Crystal & Symmetry & Functional & Remark & Result & expt. \\
\hline
cubic AuBa$_{2}$As & Fm-3m, cubic & r²SCAN & - & G$_{VRH}$ 22.39 GPa; isotropic Young's modulus in the Voigt–Reuss–Hill (VRH) scheme 56.40 GPa; Poisson's ratio (Voigt–Reuss–Hill average) 0.259; longitudinal acoustic velocity (polycrystalline average) 3.107 km/s; speed of sound (shear waves, polycrystal) 1.771 km/s; elastic-constant Debye temperature T$_{D}$ 185.0 K & - \\
monoclinic NiNbHfSi$_{2}$ & C2/m, monoclinic & MACE-MPA-0 (machine-learned potential) & - & G$_{VRH}$ 94.14 GPa; isotropic Young's modulus in the Voigt–Reuss–Hill (VRH) scheme 240.8 GPa; Poisson's ratio (Voigt–Reuss–Hill average) 0.279; longitudinal acoustic velocity (polycrystalline average) 5.985 km/s; speed of sound (shear waves, polycrystal) 3.314 km/s; elastic-constant Debye temperature T$_{D}$ 446.1 K & - \\
orthorhombic Cu$_{5}$Co$_{2}$ & Immm, orthorhombic & MEAM (force field) & - & G$_{VRH}$ 58.71 GPa; isotropic Young's modulus in the Voigt–Reuss–Hill (VRH) scheme 156.7 GPa; Poisson's ratio (Voigt–Reuss–Hill average) 0.335; longitudinal acoustic velocity (polycrystalline average) 5.190 km/s; speed of sound (shear waves, polycrystal) 2.586 km/s; elastic-constant Debye temperature T$_{D}$ 379.8 K & - \\
rhombohedral ScPO$_{3}$ & R3m, rhombohedral & r²SCAN & - & G$_{VRH}$ 26.64 GPa; isotropic Young's modulus in the Voigt–Reuss–Hill (VRH) scheme 73.11 GPa; C$_{11}$ 190.6 GPa; C$_{12}$ 125.0 GPa; C$_{13}$ 68.45 GPa; C$_{33}$ 82.67 GPa & - \\
orthorhombic Ni$_{3}$Pt$_{2}$GeSi$_{3}$ & Amm2, orthorhombic & PET-OMat-S (machine-learned potential) & - & G$_{VRH}$ 29.24 GPa; isotropic Young's modulus in the Voigt–Reuss–Hill (VRH) scheme 82.74 GPa; largest normal-mode wavenumber at the simulation cell's Brillouin-zone center 379.2 cm⁻¹; Poisson's ratio (Voigt–Reuss–Hill average) 0.415; longitudinal acoustic velocity (polycrystalline average) 4.479 km/s; speed of sound (shear waves, polycrystal) 1.709 km/s & - \\
rhombohedral ZnBe$_{3}$TeS$_{3}$ & R3m, rhombohedral & PET-MAD-S 1.6 (machine-learned potential) & - & G$_{VRH}$ 48.78 GPa; isotropic Young's modulus in the Voigt–Reuss–Hill (VRH) scheme 121.0 GPa; largest normal-mode wavenumber at the simulation cell's Brillouin-zone center 596.1 cm⁻¹; E$_{mix}$ (ref. Be$_{3}$ZnTe$_{4}$ and Be$_{3}$ZnS$_{4}$, both P-43m) 77.95 meV atom⁻¹; Poisson's ratio (Voigt–Reuss–Hill average) 0.240; longitudinal acoustic velocity (polycrystalline average) 6.173 km/s & - \\
ZrTi4Fe5 & P4/mmm & MACE-MPA-0 (machine-learned potential) & - & G$_{VRH}$ 77.77 GPa; isotropic Young's modulus in the Voigt–Reuss–Hill (VRH) scheme 202.8 GPa; C$_{11}$ 319.9 GPa; C$_{12}$ 83.41 GPa; C$_{13}$ 112.3 GPa; C$_{33}$ 294.3 GPa & - \\
orthorhombic mercury(II) selenide (HgSe) & Cmc2$_{1}$, orthorhombic & vdW-DF2 & - & G$_{VRH}$ 9.19 GPa; isotropic Young's modulus in the Voigt–Reuss–Hill (VRH) scheme 25.20 GPa; Poisson's ratio (Voigt–Reuss–Hill average) 0.372; longitudinal acoustic velocity (polycrystalline average) 2.576 km/s; speed of sound (shear waves, polycrystal) 1.164 km/s; elastic-constant Debye temperature T$_{D}$ 120.3 K & HgSe (F-43m): shear modulus = 14.8 GPa (isotropic average of measured elastic constants), Poisson's ratio = 0.361 (isotropic average of measured elastic constants), Debye temperature = 151 K (from elastic constants, 10 MHz pulse-echo elastic constants) \\
monoclinic Rh$_{3}$Co$_{3}$Mo$_{2}$ & Pm, monoclinic & MACE-MPA-0 (machine-learned potential) & - & G$_{VRH}$ 129.5 GPa; isotropic Young's modulus in the Voigt–Reuss–Hill (VRH) scheme 333.6 GPa; largest normal-mode wavenumber at the simulation cell's Brillouin-zone center 237.2 cm⁻¹; E$_{mix}$ (ref. MoCo$_{3}$ and MoRh$_{3}$, both P63/mmc) 29.76 meV atom⁻¹; Poisson's ratio (Voigt–Reuss–Hill average) 0.288; longitudinal acoustic velocity (polycrystalline average) 6.372 km/s & - \\
monoclinic ordered Li$_{2}$Ba$_{0.5}$Sr$_{0.5}$O$_{2}$ & C2/m, monoclinic & rigid-ion Morse (force field) & - & G$_{VRH}$ 34.45 GPa; isotropic Young's modulus in the Voigt–Reuss–Hill (VRH) scheme 89.49 GPa; largest normal-mode wavenumber at the simulation cell's Brillouin-zone center 626.1 cm⁻¹; Poisson's ratio (Voigt–Reuss–Hill average) 0.299; longitudinal acoustic velocity (polycrystalline average) 5.329 km/s; speed of sound (shear waves, polycrystal) 2.854 km/s & - \\
hexagonal AlPt$_{5}$ & P-62m, hexagonal & PET-OMat-S (machine-learned potential) & - & G$_{VRH}$ 18.96 GPa; isotropic Young's modulus in the Voigt–Reuss–Hill (VRH) scheme 55.30 GPa; C$_{11}$ 268.4 GPa; C$_{12}$ 240.5 GPa; C$_{13}$ 171.5 GPa; C$_{33}$ 293.1 GPa & - \\
AgCu2Al4 & R-3m & EAM (force field) & - & G$_{VRH}$ 32.91 GPa; isotropic Young's modulus in the Voigt–Reuss–Hill (VRH) scheme 88.40 GPa; C$_{11}$ 153.0 GPa; C$_{12}$ 78.16 GPa; C$_{13}$ 65.78 GPa; C$_{33}$ 126.8 GPa & - \\
trigonal Al$_{3}$AgNi$_{2}$ & P3m1, trigonal & EAM (force field) & doubtful: it relaxed to a cell whose proportions differ from the given one's by over 8% & G$_{VRH}$ 37.39 GPa; isotropic Young's modulus in the Voigt–Reuss–Hill (VRH) scheme 100.2 GPa; C$_{11}$ 160.7 GPa; C$_{12}$ 79.27 GPa; C$_{13}$ 70.03 GPa; C$_{33}$ 174.0 GPa & - \\
triclinic Au$_{3}$Te$_{6}$Br$_{2}$Cl & P1, triclinic & rVV10 & - & G$_{VRH}$ 9.53 GPa; isotropic Young's modulus in the Voigt–Reuss–Hill (VRH) scheme 26.18 GPa; largest normal-mode wavenumber at the simulation cell's Brillouin-zone center 161.2 cm⁻¹; E$_{mix}$ (ref. AuTe$_{2}$Cl and AuTe$_{2}$Br, both Cm) 1.801 meV atom⁻¹; Poisson's ratio (Voigt–Reuss–Hill average) 0.374; longitudinal acoustic velocity (polycrystalline average) 2.598 km/s & - \\
tetragonal TcCs$_{2}$Br$_{4}$I$_{2}$ & I4/mmm, tetragonal & PET-OMAD-S (machine-learned potential) & - & G$_{VRH}$ 6.33 GPa; isotropic Young's modulus in the Voigt–Reuss–Hill (VRH) scheme 16.48 GPa; C$_{11}$ 21.78 GPa; C$_{12}$ 8.81 GPa; C$_{13}$ 11.86 GPa; C$_{33}$ 16.05 GPa & - \\
orthorhombic ordered Ba$_{0.5}$Ca$_{1.5}$Ge & Pmc2$_{1}$, orthorhombic & SevenNet-l3i5 (machine-learned potential) & - & G$_{VRH}$ 14.16 GPa; isotropic Young's modulus in the Voigt–Reuss–Hill (VRH) scheme 37.08 GPa; Poisson's ratio (Voigt–Reuss–Hill average) 0.309; longitudinal acoustic velocity (polycrystalline average) 3.794 km/s; speed of sound (shear waves, polycrystal) 1.994 km/s; elastic-constant Debye temperature T$_{D}$ 210.6 K & - \\
Rb2AgCl7 & C2/m & PET-MAD-S 1.6 (machine-learned potential) & - & G$_{VRH}$ 5.64 GPa; isotropic Young's modulus in the Voigt–Reuss–Hill (VRH) scheme 14.84 GPa; Poisson's ratio (Voigt–Reuss–Hill average) 0.316; longitudinal acoustic velocity (polycrystalline average) 2.708 km/s; speed of sound (shear waves, polycrystal) 1.406 km/s; elastic-constant Debye temperature T$_{D}$ 149.7 K & - \\
monoclinic Lu$_{4}$Y$_{4}$C$_{3}$N & C2/m, monoclinic & PET-MAD-S 1.6 (machine-learned potential) & - & G$_{VRH}$ 33.40 GPa; isotropic Young's modulus in the Voigt–Reuss–Hill (VRH) scheme 84.01 GPa; largest normal-mode wavenumber at the simulation cell's Brillouin-zone center 505.4 cm⁻¹; E$_{mix}$ (ref. Y$_{8}$C$_{3}$N and Lu$_{8}$C$_{3}$N, both R-3m) -18.22 meV atom⁻¹; Poisson's ratio (Voigt–Reuss–Hill average) 0.258; longitudinal acoustic velocity (polycrystalline average) 3.810 km/s & - \\
chalcopyrite cadmium germanium diphosphide & I-42d, tetragonal & r²SCAN & - & G$_{VRH}$ 39.22 GPa; isotropic Young's modulus in the Voigt–Reuss–Hill (VRH) scheme 100.1 GPa; C$_{11}$ 113.4 GPa; C$_{12}$ 53.94 GPa; C$_{13}$ 58.57 GPa; C$_{33}$ 100.6 GPa & - \\
orthorhombic Pb$_{3}$Se$_{2}$S & Cmcm, orthorhombic & MACE-MPA-0 (machine-learned potential) & - & G$_{VRH}$ 19.42 GPa; isotropic Young's modulus in the Voigt–Reuss–Hill (VRH) scheme 50.97 GPa; largest normal-mode wavenumber at the simulation cell's Brillouin-zone center 171.8 cm⁻¹; E$_{mix}$ (ref. PbS and PbSe, both P63/mmc) -1.726 meV atom⁻¹; Poisson's ratio (Voigt–Reuss–Hill average) 0.312; longitudinal acoustic velocity (polycrystalline average) 3.058 km/s & - \\
cubic Ca$_{3}$PCl$_{3}$ & Pm-3m, cubic & vdW-DF2 & - & G$_{VRH}$ 26.63 GPa; isotropic Young's modulus in the Voigt–Reuss–Hill (VRH) scheme 65.47 GPa; C$_{11}$ 91.66 GPa; C$_{12}$ 14.66 GPa; C$_{44}$ 20.72 GPa; Poisson's ratio (Voigt–Reuss–Hill average) 0.229 & - \\
rhombohedral ordered Mg$_{0.5}$Cd$_{0.5}$Se$_{0.5}$Te$_{0.5}$ & R3m, rhombohedral & GGA-PBEsol & - & G$_{VRH}$ 13.92 GPa; isotropic Young's modulus in the Voigt–Reuss–Hill (VRH) scheme 37.66 GPa; C$_{11}$ 67.47 GPa; C$_{12}$ 34.30 GPa; C$_{13}$ 28.85 GPa; C$_{33}$ 65.77 GPa & - \\
Rb4Li4SeSTe2 & I4mm & PET-OMat-S (machine-learned potential) & - & G$_{VRH}$ 12.13 GPa; isotropic Young's modulus in the Voigt–Reuss–Hill (VRH) scheme 29.99 GPa; largest normal-mode wavenumber at the simulation cell's Brillouin-zone center 355.8 cm⁻¹; E$_{mix}$ (ref. Rb$_{2}$Li$_{2}$SeTe and Rb$_{2}$Li$_{2}$STe, both P4mm) -0.625 meV atom⁻¹; Poisson's ratio (Voigt–Reuss–Hill average) 0.236; longitudinal acoustic velocity (polycrystalline average) 3.181 km/s & - \\
orthorhombic ThHfCa$_{2}$Br$_{12}$ & Pmm2, orthorhombic & SevenNet-0+D3(BJ) (machine-learned potential) & - & G$_{VRH}$ 10.18 GPa; isotropic Young's modulus in the Voigt–Reuss–Hill (VRH) scheme 26.72 GPa; largest normal-mode wavenumber at the simulation cell's Brillouin-zone center 208.3 cm⁻¹; E$_{mix}$ (ref. CaThBr$_{6}$ and CaHfBr$_{6}$, both Pmma) 13.53 meV atom⁻¹; Poisson's ratio (Voigt–Reuss–Hill average) 0.312 & - \\